Calculated properties

Mg2Te3O8 in C2/c, no. 15, (201) surface plane
functional: r2SCAN
specific surface energy: 0.49 J m⁻²

Mg2V4O9 in C2/c, no. 15
functional: r2SCAN
net magnetization: 0.40 μB per atom

ScTaGe in P4/nmm, no. 129, (001) surface plane
functional: r2SCAN
specific surface energy: 1.12 J m⁻²

Zn4OTe3 in P-43m, no. 215
functional: r2SCAN
bulk elastic modulus: 62 GPa

Er3CSe2 in P-3m1, no. 164
functional: r2SCAN
shear modulus G: 67 GPa
Young's modulus (Y): 164 GPa

C49 HfSi2
functional: the RPA on the rivals' mixture (on r2SCAN's orbitals)
ΔE_RPA relative to the competing phase mixture: 15 meV per atom

Mg2MnF6 in P4_2/mnm, no. 136, temperature: 300
functional: r2SCAN
remark: without scattering by spins
r2SCAN Boltzmann-transport lattice thermal conductivity κl along the best-conducting direction at room temperature: 9.90 W/mK
Tr(κL)/3 of the isotopically pure material at room temperature (BTE, r2SCAN functional): 8.87 W/mK
κ_lat along the a axis at room temperature from the phonon Boltzmann equation in r2SCAN: 8.24 W/mK
κL along b at room temperature (r2SCAN, phonon BTE): 8.24 W/mK
lattice contribution to the c-axis thermal conductivity at room temperature from Boltzmann transport theory at the r2SCAN level: 9.90 W/mK

LiMg2Ag2 in Cmcm, (131) surface
functional: r2SCAN
specific surface energy: 0.89 J m⁻²

Os2NbGa in Fm-3m, no. 225, (331) surface plane
functional: r2SCAN
specific surface energy: 2.88 J m⁻²

ScHf3 in Pm-3m, no. 221
functional: r2SCAN, from the Fermi surface
average plasma frequency ωp: 4.25 eV

TiNb2C3 in P-3m1, no. 164
functional: r2SCAN
volume: 10.9 Å3/atom

AgZn2GaSe4 in I-42m, no. 121
functional: PBEsol, with the gap widened to HSE06's
optical dielectric constant ε∞ with the gap opened to match HSE06: 6.8
static permittivity εs (HSE06-corrected band gap): 10.0

TiSbO4 in P-1, no. 2
functional: r2SCAN
volume: 11.7 Å3/atom

calcium ferrite-type MgAl2O4
functional: harmonic phonons in HSE06 (as a correction to r2SCAN's)
HSE06 mean phonon frequency ⟨ω⟩: 459 1/cm
HSE06 zero-point energy: 85.4 meV per atom
wavenumber of the softest cell-doubling phonon with the HSE06 hybrid functional (negative when imaginary): 90 1/cm
highest HSE06 phonon frequency: 903 1/cm
per-axis RMS thermal displacement of O atoms at 0 K from HSE06: 0.049 angstrom
average force constant of oxygen (HSE06): 275 N/m

SrGeSe2 in P2_1/c, no. 14, temperature: 300
functional: Boltzmann equation in r2SCAN+rVV10
Tr(κL)/3 at room temperature from DFT (r2SCAN) and the Boltzmann transport equation: 2.16 W/mK
r2SCAN BTE phonon thermal conductivity κph in the direction of poorest heat conduction at room temperature: 1.27 W/mK
anisotropy factor κ_lat(max)/κ_lat(min) at room temperature from the BTE with the r2SCAN meta-GGA: 2.44
⟨Γ/ω⟩ (phonon BTE, r2SCAN, 300 K): 1.55 %
relative coherence contribution to the lattice thermal conductivity at room temperature (BTE, r2SCAN): 6.19 %

farringtonite Mg3(PO4)2 in P2_1/c, no. 14
functional: HSE06
volume: 12.3 Å3/atom
experimental value: volume 12.18 Å³/atom (diffraction)

Sc2Te in Pnma, no. 62
functional: r2SCAN
bulk elastic modulus: 73 GPa

CoCu3Al4 in P4/mmm
functional: r2SCAN, Reuss's bound at 300 K
BR (300 K, r2SCAN): 137.3 GPa

Ti2VO5 in C2/c, no. 15
functional: Meep, on r2SCAN with the gap of HSE06
wire grid polarizer contrast ratio at 248 nm: 18.0 dB
transmission of the wire grid at 248 nm: 55 %

Li2SrSiO4 in I-42m, no. 121
functional: r2SCAN
bulk elastic modulus: 99 GPa

W3MoSe8 in P-6m2, no. 187, (10-16) surface plane
functional: r2SCAN+rVV10
remark: may be polar
specific surface energy: 1.20 J m⁻²

BaRu2O6 in P-31m
functional: r2SCAN+DMFT at 600 K with no U on the anions, paramagnetic, from the conductivity under 0.5 eV
remark: as a metal, which may be false
effective plasma frequency ωp from the DMFT optical spectral weight below 0.5 eV: 2.36 eV

MnRh in Pm-3m
functional: r2SCAN
remark: the magnetic order is undecided
net magnetization: 2.08 μB per atom

HfNF in P2_1/c, no. 14
functional: r2SCAN, Reuss's bound at 300 K
BR (300 K, r2SCAN): 140.8 GPa

ZnRh2O4 in Fd-3m, (311) surface
functional: r2SCAN
specific surface energy: 1.87 J m⁻²

Zr3RhO in Cmcm
functional: r2SCAN+rVV10
Λ50 at room temperature (phonon BTE, r2SCAN): 31.5 nm
Γ_4ph/Γ_total of heat-carrying phonons at room temperature (r2SCAN, BTE): 5.2 %

Ga4GeSb2Se in I-42m, no. 121
functional: r2SCAN+rVV10
volume: 26.0 Å3/atom

Nd2NiO4 in Cmce
functional: r2SCAN+U
enthalpy of formation: -2.97 eV per atom

Li2Ga7 in R3m, temperature: 300
functional: r2SCAN
r2SCAN Boltzmann-transport lattice thermal conductivity κl along the best-conducting direction at room temperature: 1.35 W/mK
Tr(κL)/3 of the isotopically pure material at room temperature (BTE, r2SCAN functional): 1.33 W/mK
Γ_4ph/Γ_total of heat-carrying phonons at room temperature (r2SCAN, BTE): 8.2 %
Λ50 at room temperature (phonon BTE, r2SCAN): 43.0 nm
κ_lat along the a axis at room temperature from the phonon Boltzmann equation in r2SCAN: 1.35 W/mK
κL along b at room temperature (r2SCAN, phonon BTE): 1.35 W/mK

OsIr3 in Pm-3m, no. 221, (110) surface plane
functional: r2SCAN
work function Φ: 5.00 eV

Mn3CoSi4 in R3, no. 146, (11-23) surface plane
functional: r2SCAN
specific surface energy: 1.82 J m⁻²

zircon-type YVO4
functional: a fit to the RPA's screening (on r2SCAN's bands)
reciprocal screening length: 1.39 Å⁻¹